Calculated properties

When unstrained Zn8Ag5 (I-43m) is measured, the volume is 15.62 Å³/atom (diffraction). With PBEsol, we obtain for cubic Zn8Ag5 (I-43m, #217) ([111] axis strained uniaxially by -1.5%) an average volume per atom of 15.1 A^3/atom.

With rVV10, we obtain for hexagonal MoWTe4 (P-6m2, #187) ([1-100] axis strained uniaxially by +0.8%) an average volume per atom of 26.7 A^3/atom.